Simulation summary

Compound	Symmetry	System	Functional	Remark	Result	experiment
SnAg2BaTe4	I222	-	DFT-PBEsol	-	formation enthalpy -0.50 eV per atom	-
PbSnGe2Si2	P-1	-	DFT-HSE06	-	atomic volume 26.1 Å^3/atom	-
Ga2Zn2Pt2Al	R-3m	at the lattice parameters of MgPt2Zn2Ga2	DFT (LDA)	-	theoretical bandgap energy 0.00 eV	-
Co3Si	P63/mmc	+2.4% strain along [0001], no Poisson relaxation	rVV10	-	density of states N(E) averaged over approximately EF ± 0.2 eV 1.215 states/eV per atom; E_strain 8.153 meV atom⁻¹; uniaxial normal stress (compression negative) 10.34 GPa	-
InRbO2	R-3m	+3% strain along [0001], no Poisson relaxation	DFT-r2SCAN	-	E_strain 7.006 meV atom⁻¹; uniaxial normal stress (compression negative) 4.999 GPa	-
PdKRbBr4	Pmmm	under 3 GPa	PET-MAD-S 1.6 (machine-learned potential)	-	lowest ω_opt(Γ) (< 0 if imaginary) 70.52 cm⁻¹	-
Li3Ti3Ir3SnSi2	Imm2	+0.75% biaxial strain in the (100) plane	DFT-HSE06	-	lattice constant a 4.241 Å; unit-cell edge length b 12.90 Å; c-axis length 6.112 Å; crystallographic density Dx 9.101 g/cm3; average distance from each atom to its closest neighbor 2.550 Å; shortest Si nearest-neighbour distance 2.566 Å	-
Co4IrMn	F-43m	-	r2SCAN+rVV10	doubtful: it includes the strain energy of another functional's geometry	formation enthalpy -0.08 eV per atom	-
Sn2Bi2O7	C2/m	under 12 GPa	DFT-r2SCAN	-	lowest ω_opt(Γ) (< 0 if imaginary) 69.21 cm⁻¹; mean clamped-ion dielectric constant 5.410; n_avg (long-wavelength limit, mean over directions) 2.326	-
MoSi	Cmcm	-	DFT-PBEsol	-	λep 0.250; average distance an electron travels between collisions at 300 K 8.335 nm	-
AlCu2Pt	Pmm2	-	DFT-PBEsol	-	bulk modulus B0 179 GPa	-
SnMnCu2S4	I-4	-	DFT-PBEsol	not the ground state	crystallographic density Dx 4.540 g/cm3; average distance from each atom to its closest neighbor 2.304 Å; lattice constant a 5.383 Å; c-axis length 10.83 Å; average of the 4 shortest interatomic distances from the Mn site 2.353 Å	SnMnCu2S4 (tetragonal, I-42m): density = 4.38 g/cm³
SnCdO3	R3c	-	DFT-HSE06	-	theoretical bandgap energy 2.47 eV	SnCdO3 (Pnma): band gap = 3.0 eV (powder)
ordered Sn0.2Si0.3Ge0.5	R3m	shear strain of +0.75% between the [0001] and [1-100] directions	DFT-PBEsol	-	lowest ω_opt(Γ) (< 0 if imaginary) 36.15 cm⁻¹	-
ordered In0.4Ga0.6As0.4Sb0.6	Imm2	-	DFT-r2SCAN	without LO-TO splitting	highest-frequency Γ mode without LO–TO splitting 235 cm⁻¹	-
TlAgI2	I4/mcm	-	DFT-r2SCAN	-	atomic volume 34.4 Å^3/atom	volume = 33.30 Å³/atom (diffraction)